Computed values

Ta2TiCN2 (Pm, No. 6)
functional: PBEsol
computed band gap: 0.0 eV

spinel MgRh2O4
functional: MACE-MPA-0 (machine-learned potential)
bulk modulus: 155 GPa

ScGaAl2N4 (Pm, No. 6), +4.5% equibiaxial strain in (010), other strain components zero
functional: r2SCAN
static dielectric constant: 11

hcp Pd (P63/mmc), +1% biaxial strain in the (10-10) plane
functional: PBEsol
density of states within about 0.2 eV of the Fermi level: 2.290 states/eV per atom
mean Fermi velocity: 2.567 10⁵ m/s
energy relative to the unstrained cell: 1.704 meV/atom
mean in-plane stress, positive in tension: 2.273 GPa

Ge3SiO8 (C2/m), -0.8% uniaxial strain along [001]
functional: PBEsol
volume: 9 Å³/atom

hexagonal FeTe (P63/mmc), -1% uniaxial strain along [0001]
functional: r2SCAN
density of states within about 0.2 eV of the Fermi level: 0.816 states/eV per atom
mean Fermi velocity: 3.428 10⁵ m/s
spin polarisation near the Fermi level: -35.28 %
largest spin moment on one atom: 2.211 μB
experiment: unstrained FeTe (P4/nmm): ordered moment = 2.3 μB (for Fe, approximate)

vanadium diselenide (P-3m1, No. 164)
functional: r²SCAN+rVV10
remark: not the ground state; doubtful
volume: 21 Å³/atom

Cu3Al5 (Pm), -2.4% biaxial strain in the (001) plane
functional: PBE
lattice constant a: 4.469 Å
lattice constant b: 2.726 Å
lattice constant c: 9.482 Å
density: 4.763 g/cm³
mean distance to the nearest neighbour: 2.606 Å
shortest distance from Al to its first shell of neighbours: 2.587 Å

InGaAlP3 (Cm, No. 8), (100)-plane biaxial strain: +0.8%
functional: PBEsol
hole mass (harmonic mean over directions): 0.239 m_e
energy relative to the unstrained cell: 1.325 meV/atom
mean in-plane stress, positive in tension: 1.264 GPa

copper, under uniaxial strain of +1% in the [111] direction
functional: PW91
density of states at the Fermi level: 0.295 states/eV per atom
mean Fermi velocity: 11.24 10⁵ m/s
energy relative to the unstrained cell: 0.507 meV/atom
uniaxial stress, positive in tension: 1.022 GPa

PdPtBr4 (Pc, No. 7)
functional: HSE06
computed band gap: 2.2 eV

ZnS (P63/mmc)
functional: PBEsol
volume: 16 Å³/atom
experiment: ZnS (8-layer polytype, P63mc): volume = 19.71 Å³/atom (diffraction)

Li2GeTeO6 (R3, No. 146), -1.5% equibiaxial strain in (11-20), other strain components zero
functional: PBE+D3(BJ)
computed band gap: 1.9 eV
experiment: unstrained Li2GeTeO6 (R3): band gap = 4.65 eV (powder, diffuse reflectance)

silver (Im-3m, No. 229)
functional: PBE+rVV10L
mean Fermi velocity: 13.64 10⁵ m/s

MnP-type nickel monosilicide (Pnma, No. 62), under uniaxial strain of -1.2% in the [001] direction
functional: PBE
volume: 12 Å³/atom
experiment: unstrained NiSi (Pnma): volume = 12.09 Å³/atom (diffraction)

ZrNi4As2 (P42/mnm, No. 136), (001)-plane biaxial strain: +2%
functional: PET-MAD-S 1.6 (machine-learned potential)
energy relative to the unstrained cell: 6.266 meV/atom
mean in-plane stress, positive in tension: 3.693 GPa